With rVV10, we obtain for GeSb2SeTe3 (R3m, no. 160) a harmonic mean of the directional hole effective masses of 0.181 mₑ.

With PBEsol, we obtain for an antimony atom occupying a tellurium lattice site (Sb_Te) (next to 2 Hg and 2 Zn) in ordered Hg0.25Zn0.75Te (Amm2, no. 38) (doped with 25% antimony) a calculated electronic gap between occupied and empty levels of 0.000 eV.

Calculations on the (11-20) facet of ordered Cd0.5Hg0.5S0.5Se0.5 (R3m, no. 160) (8.5 Å thick film) with PBEsol yield an ionization energy of 5.61 eV.

Calculations on AlInB3N5 (Cm, no. 8) with PET-OMAD-S (machine-learned potential) yield a formation energy per atom of -0.73 eV per atom.

With LDA, we obtain for a neutral cesium-site vacancy (V_Cs) in caesium tetrafluorobromate (Immm, no. 71) (24-atom simulation cell, with respect to the elemental phases) (remark: doubtful: it includes the strain energy of another functional's geometry) an E_form of 6.17 eV.

Calculations on the (10-10) facet of wurtzite gallium(III) arsenide (P6_3mc, no. 186) (13.9 Å thick film) with PBEsol yield a calculated energy gap of 0.83 eV. As measured, bulk GaAs (phase not stated) has a band gap of 1.43 eV (near room temperature).

Calculations on hexagonal Na3Sb (P63/mmc) with HSE06 yield a calculated energy gap of 1.09 eV. Measurements on it find a band gap of 1.1 eV (α).

Calculations on a neutral sulfur-site vacancy (V_S) (site 3 of 7) in ordered HfPtS3.5Se0.5 (P1, no. 1) (24-atom simulation cell, with respect to the elemental phases) with LDA (remark: doubtful: it includes the strain energy of another functional's geometry) yield an E_form of 1.89 eV.

With PBE, we obtain for Ta2VC3 (Immm, no. 71) an average volume per atom of 10.6 Å³/atom.

Calculations on an atomically thin sheet of ordered Bi2S1.5Te1.5 (C2/m, no. 12) (1-layer) with PET-MAD-S 1.6+D3(BJ) (machine-learned potential) yield a formation energy per atom of -0.31 eV per atom.

Calculations on the (11-20) facet of nickel monoaluminide (R-3m, no. 166) (5.4 Å thick film) with PBEsol yield a work function φ of 4.35 eV. Experimentally, NiAl (CsCl structure (B2), Pm-3m) has a work function of 4.81 eV ((110) face, photoemission low-energy cutoff).

Calculations on the (001) facet of Zn2C (P4_2/mnm, no. 136) (6.6 Å thick film) with PBEsol+D3(BJ) yield an average DOS within approximately ±0.2 eV of the Fermi level of 0.220 states/eV per atom.

With PBEsol, we obtain for WAl12 (Im-3, no. 204) a lattice parameter a of 7.540 angstrom, a D_calc of 3.933 g/cm³, an average nearest-neighbor distance ⟨d_NN⟩ of 2.717 angstrom and a minimum atomic pair distance r_min of 2.717 angstrom. As measured, it has a = 7.58 Å (WAl12 type) and a density of 3.88 g/cm³ (cubic).

Calculations on the (11-20) surface of trigonal BaSi2 (P-3m1) (6.1 Å film) with LDA yield a work function φ of 3.36 eV.

Calculations on a (110) film of SrS (about 8 Å thick, with Ba for the outermost Sr) with PBEsol yield an ionization energy of 3.60 eV.

With PBE+U, we obtain for Na2TaVO6 (R3) a conduction-band effective mass of 2.24 mₑ.

Calculations on the (010) facet of Ga2AlAs3 (Imm2, no. 44) (12.1 Å thick film) with HSE06@PBE yield a calculated energy gap of 1.50 eV.

Calculations on a (11-20)-oriented slab of niobium mononitride (≈9 Å thick, Nb → Ta substitution at the outermost Nb sites) with PBE yield an average DOS within approximately ±0.2 eV of the Fermi level of 0.547 states/eV per atom.

With PET-MAD-S 1.6 (machine-learned potential), we obtain for ordered K0.25Na0.75Au2 (P3m1, no. 156) a K_0 of 71 GPa.

With PET-MAD-S 1.6 (machine-learned potential), we obtain for β-silicon nitride a formation energy per atom of -1.31 eV per atom. Experimentally, it has a formation enthalpy of -828 kJ/mol, or -1.226 eV/atom (powder, 298.15 K, fluorine combustion calorimetry).

With r2SCAN+rVV10, we obtain for an atomically thin sheet of silicon carbide (P-6m2, no. 187) (1-layer) an average nearest-neighbor distance ⟨d_NN⟩ of 1.776 angstrom, a geometric thickness (center to center of the outermost atoms) of 0.000 angstrom and a lattice parameter a of 3.076 angstrom.

With r²SCAN, we obtain for LiBiO3 (R-3c) an average volume per atom of 12.0 Å³/atom.

With r²SCAN, we obtain for Sn substituting for Si (site 5 of 7) in MoCoNi3Si7 (R3m) (1 in 21) a lattice parameter a of 3.804 angstrom, a lattice parameter c of 38.89 angstrom, an avg. dopant–NN distance (4 neighbors) of 2.473 angstrom and a change in average atomic volume of 2.364 %.

Calculations on a neutral Co-on-Si antisite in Co2ZrSi2 (I4/mmm) (25-atom cell) with PBEsol yield an average outward movement of the atoms coordinating the defect site of -0.039 angstrom and a largest displacement magnitude among host-lattice atoms of 0.060 angstrom.